PtNi3GeSi3 in Pm, +1% biaxial strain in the (010) plane
functional: GGA-PBE
volume: 13.5 Å³/atom

B27 titanium monosilicide, under uniaxial strain of -1.5% in the [100] direction
functional: GGA-PBEsol
volume: 14.4 Å³/atom

Li2SrNb2O7 in Cmcm, -1.5% uniaxial strain along [010]
functional: PET-MAD-S 1.6 (machine-learned potential)
volume: 11.6 Å³/atom
observed: unstrained Li2SrNb2O7 (Cmcm): volume 11.74 Å³/atom (diffraction)

monoclinic ZrSnO4 in C2, +0.5% (001) biaxial strain
functional: MACE-MPA-0+D3(BJ) (machine-learned potential)
volume: 23.3 Å³/atom

Al2AsSb in R3m, +2.4% biaxial strain in the (10-10) plane
functional: GGA-PBEsol
volume: 26.9 Å³/atom

Sc3InB2N6 in C2
functional: PET-MAD-S 1.6 (machine-learned potential)
volume: 12.5 Å³/atom

rhombohedral Ti3Mo3Cu7 in R3m
functional: r2SCAN+rVV10
volume: 13.3 Å³/atom

Zr7C3N4 in C2/m, -1.6% biaxial strain in the (001) plane
functional: GGA-PBE
volume: 12.3 Å³/atom